Simulation summary

## La2PtCu3 [Fmmm]
HSE06 results
density of electronic states g(E) within roughly 0.4 eV on either side of the Fermi level: 0.509 states/eV per atom

## Sr2CdO3 [P-3m1], (10-10) surface, 15.4 Å film
HSE06 results
avg. NN distance rNN: 2.286 Å
slab thickness between the outermost nuclei: 14.18 Å
shortest interatomic contact: 2.136 Å

## Pt4NiCuAl9 [P1], neutral missing Al atom (VAl) (site 5 of 9), vs. pure elements, 45 atoms/cell
HSE06 results
remark: doubtful: it includes the strain energy of another functional's geometry
formation energy: 2.6 eV

## GdCd3 [P63/mmc]
r2SCAN results
net spin moment: 1.9 μB per atom

## TiPt12Sn3 [P4/mmm], neutral Pt vacancy (site 4 of 5), 32-atom cell
TM results
density of electronic states g(E) within roughly 0.4 eV on either side of the Fermi level: 0.355 states/eV per atom

## Al3GaP2As2 [I4/mmm]
PBEsol results
cell volume per atom: 17 Å³ per atom

## Ti7Al6 [R-3m], neutral missing Ti atom (VTi) (14-fold site), calculated in a cell of 52 atoms
r2SCAN+D3(BJ)-ATM results
density of electronic states g(E) within roughly 0.4 eV on either side of the Fermi level: 0.785 states/eV per atom

## CdS(010) surface [Pmmn], slab thickness = 12.7 Å
HSEsol+SOC results
electron affinity χ: 4.2 eV
measured: CdS (P63mc): electron affinity 4.8 eV (single crystal, photoemission)

## V9W [P21/m]
r2SCAN results
shortest interatomic contact: 2.522 Å

## ZrPtIn(110) surface [F-43m], slab thickness = 11.2 Å
HSE06 results
vacuum work function: 3.9 eV

## Po3Se [Im-3m]
r2SCAN+SOC results
remark: doubtful: it includes the strain energy of another functional's geometry
mixing enthalpy (reference states: Po and Se, both in space group Pm-3m): -13.75 meV/atom

## Pt3Pd(10-10) surface [P63/mmc], slab thickness = 9.4 Å
HSE06 results
remark: doubtful
density of electronic states g(E) within roughly 0.2 eV on either side of the Fermi level: 0.720 states/eV per atom

## MgNiO3 [R-3]
TM results
cell volume per atom: 9 Å³ per atom

## Nb2W2STe7 [P3m1], neutral Li in an interstitial position (Li_{i}), calculated in a cell of 36 atoms
rVV10 results
density of electronic states g(E) within roughly 0.4 eV on either side of the Fermi level: 0.484 states/eV per atom

## Hf5Zr3N8O4 [Imm2]
HSE06 results
calculated density: 6.397 g/cm³
avg. NN distance rNN: 2.024 Å
lattice parameter along the a axis: 5.646 Å
unit-cell edge length b: 11.29 Å
unit cell dimension c: 10.93 Å
average nearest-neighbor distance around Hf (CN = 5): 2.101 Å

## Zr2AlSi2 [Immm]
BEEF-vdW results
remark: doubtful: it includes the strain energy of another functional's geometry
ΔEf: -0.7 eV/atom

## Pb4SSe2Te [R3m], neutral Se antisite on the Te site (SeTe), calculated in a cell of 32 atoms
r2SCAN results
average displacement of first-nearest-neighbor atoms away from the defect site: -0.087 Å
largest displacement of a host atom: 0.158 Å

## MgNiN [P4/mmm]
r2SCAN results
polycrystalline longitudinal sound velocity: 7.098 km s⁻¹
S-wave velocity of the polycrystalline material: 3.977 km s⁻¹
Debye characteristic temperature from elastic data: 584.4 K

## In5Ga3P8 [Cm], neutral missing In atom (VIn) (site 3 of 5), vs. pure elements, 32 atoms/cell
PBEsol results
formation energy: 3.8 eV

## K2PtSb2 [Cmcm]
PBEsol results
me*: 0.15 m_0

## Rh2CoAl(110) surface [Fm-3m], slab thickness = 8.3 Å
rMS-RPBEl results
density of electronic states g(E) within roughly 0.2 eV on either side of the Fermi level: 0.598 states/eV per atom
highest spin moment of any atom: 2.173 μ_B

## TiW5Al2 [P-4m2]
HSE12s results
cell volume per atom: 15 Å³ per atom

## Mo5Si3 [C2/c], substitutional Ga on the Si site (GaSi) (next to 8 Mo and 2 Si), 1-in-12 replacement
PET-OMat-S (machine-learned potential) results
substitutional energy: 0.9 eV

## sphalerite ZnTe, substitutional Mo on the Zn site (MoZn), 1-in-16 replacement
r2SCAN+rVV10 results
calculated largest energy gap near the Fermi level: 0.998 eV
calculated gap between the highest occupied and lowest unoccupied levels: 0.817 eV
measured: undoped ZnTe (F-43m): band gap 2.26 eV (bulk)